Simulation summary

Q: What does Meep, on r2SCAN give for Fe3Ir8 (space group C2/m)?
A: The WGP ER (λ = 365 nm) is 34.4 dB and the 365 nm transmittance as a wire-grid polarizer is 73 %.

Task: estimate the r²SCAN result for strontium metasilicate (SrSiO3) (space group R-3m, rhombohedral).
Answer: D_calc 5.09 g cm⁻³, energy relative to competing phases 209 meV atom⁻¹ and crystal binding energy relative to isolated atoms 6.06 eV atom⁻¹
When SrSiO3 (hexagonal SrSiO3) is measured, the density is 3.65 g/cm³ (single crystal).

Q: What does GGA-PBEsol give for Zr2CS MAX phase (space group P63/mmc) (wavelength: 633, thickness: 10)?
A: The mean absorption cross section per unit volume of a small sphere in water at wavelengths from 400 to 700 nm is 19.5 μm² per μm³, the mean absorption cross section per unit volume of a small sphere in water at wavelengths from 700 to 1350 nm is 5.6 μm² per μm³ and the ⟨ε2^inter⟩ (λ = 800–2500 nm) is 36.3.

Q: What does r²SCAN give for SrPtCd (space group Pnma, orthorhombic)?
A: The transport spin polarization (negative if minority spins dominate) is 0.00 %, the minimum directional plasma frequency is 3.77 eV, the ωp (maximum over directions) is 4.29 eV, the ρ × λ is 21.3 10⁻¹⁶ Ω m², the best-axis resistivity scaling figure of merit ρ0 × λ is 18.8 10⁻¹⁶ Ω m² and the worst-axis ρλ product is 24.3 10⁻¹⁶ Ω m².

Q: What does r²SCAN give for Hf4AlC2 (space group P6_3/mmc, hexagonal)?
A: The width of the spectral range with hyperbolic behavior is 0.00 eV, the CIELAB chroma C*ab is 8, the L* is 69, the a* is 8, the b* is 3 and the minimum plasma frequency over polarization directions is 1.91 eV.

Task: estimate the r2SCAN+rVV10, for the best-conducting or the mean polarisation result for Cs6ScS4 (space group P6_3mc, hexagonal).
Answer: threshold energy for interband transitions to give ε″ = 1 (most conductive or averaged polarisation) 0.89 eV and lowest plasmon energy for the most conductive or the average polarisation 0.46 eV

Task: estimate the strained cells' levels (r2SCAN, without spin-orbit coupling) result for orthorhombic magnesium germanium nitride.
Answer: hole deformation potential Ξh 3.5 eV

Task: estimate the r²SCAN result for MnPd12Bi3 (space group P4/mmm, tetragonal) (remark: the magnetic order is undecided).
Answer: largest atom-resolved magnetic moment 4.28 μB, magnetization 0.00 T, absolute DOS spin polarization at EF 0.00 % and min(E_non-FM) − EFM -1 meV per magnetic atom

Q: What does r2SCAN+rVV10 give for CuIn3P2Te2 (space group P-4m2, tetragonal)?
A: The calculated smallest direct gap is 0.31 eV.

Task: estimate the Meep, on r2SCAN result for Rb2TiV2O8 (space group P4bm, tetragonal) (gap: own, wavelength: 2000, pitch: 900, height: 1000).
Answer: efficiency of one zone of a flat lens at a wavelength of 2000 nm 23 %

Q: What does r²SCAN give for Aurivillius-phase strontium bismuth tantalate (space group Cmc2_1, orthorhombic)?
A: The magnetic moment per atom is 0.00 Bohr magnetons per atom.

Q: What does r²SCAN give for wurtzite-derived zinc titanium nitride?
A: The lattice contribution to the thermal conductivity along a at 300 K (Boltzmann transport, r2SCAN functional) is 24.64 W m⁻¹ K⁻¹, the r2SCAN lattice thermal conductivity κL in the b direction at 300 K from the phonon Boltzmann equation is 24.95 W m⁻¹ K⁻¹, the c-axis lattice thermal conductivity at 300 K from the Boltzmann transport equation with r2SCAN is 24.70 W m⁻¹ K⁻¹, the mean free path above which phonons carry half of the heat at 300 K (Boltzmann transport, r²SCAN) is 182.1 nm, the average LTC at 300 K excluding isotope scattering, from r2SCAN Boltzmann transport calculations is 25.53 W m⁻¹ K⁻¹ and the four-phonon contribution to the total scattering rate of heat-carrying phonons at 300 K (BTE, r2SCAN) is 4.3 %.

Q: What does HSE give for GaSiO3 (space group P21) (temperature: 300)?
A: The HSE06 κph(300 K) along the crystallographic c axis from the Peierls–Boltzmann equation is 3.06 W m⁻¹ K⁻¹.

Q: What does the bands' velocities (r2SCAN, with PBEsol's spin-orbit correction) give for TiWAu (space group P4/nmm, tetragonal) (spin-orbit: if heavy)?
A: The Drude plasma energy at the r2SCAN level, with any correction for the spin-orbit interaction is 3.61 eV.

Task: estimate the r²SCAN result for TiWTc2 (space group Fm-3m, cubic).
Answer: shear modulus of elasticity 141 GPa and modulus of elasticity in tension 361 GPa

Task: estimate the HSE result for CaGd2Te4 (space group C2/m, monoclinic).
Answer: calculated energy band gap 1.55 eV

Task: estimate the r2SCAN+rVV10 result for the (11-1) surface plane of CuMg2InSe4 (space group Cm, monoclinic).
Answer: surface energy γ 0.54 J/m^2

Q: What does HSE give for Mg4VO5 (space group C2/m, monoclinic)?
A: The calculated smallest direct gap is 3.46 eV.

Q: What does r²SCAN give for LuScO2 (space group R-3m, rhombohedral)?
A: The shear modulus of elasticity is 60 GPa and the modulus of elasticity in tension is 157 GPa.

Q: What does HSE06+D3 give for Sr2CdAs2 (space group Cmc2_1, orthorhombic)?
A: The calculated smallest direct gap is 1.40 eV, the calculated band gap in the presence of spin-orbit coupling is 1.33 eV, the D_calc is 5.34 g cm⁻³ and the energy relative to competing phases is -57 meV atom⁻¹.

Task: estimate the an optimally tuned hybrid with spin-orbit coupling result for MgCd2ZnTe4 (space group I-4).
Answer: calculated energy band gap 2.30 eV

Task: estimate the r2SCAN with independent particles and HSE06's gap, at 589 nm result for Al2Se5 (space group C2/m).
Answer: birefringence at 589 nm (if below the direct band gap) 1.709 and sub-direct-gap refractive index n(589 nm) 3.49

Q: What does r2SCAN+rVV10 give for rock-salt tin telluride (space group Fm-3m, cubic)?
A: The mean atomic volume is 31.9 A^3/atom.
Measurements on it find a volume of 31.45 Å³/atom (diffraction).

Q: What does Boltzmann equation in r2SCAN+rVV10 give for Au2TeS (space group Cm, monoclinic) (remark: without scattering by electrons)?
A: The κL,max/κL,min at 300 K (r2SCAN, BTE) is 5.99, the r2SCAN BTE phonon thermal conductivity κph in the direction of poorest heat conduction at 300 K is 1.55 W m⁻¹ K⁻¹ and the directionally averaged lattice thermal conductivity κL at 300 K from the r2SCAN phonon BTE is 5.27 W m⁻¹ K⁻¹.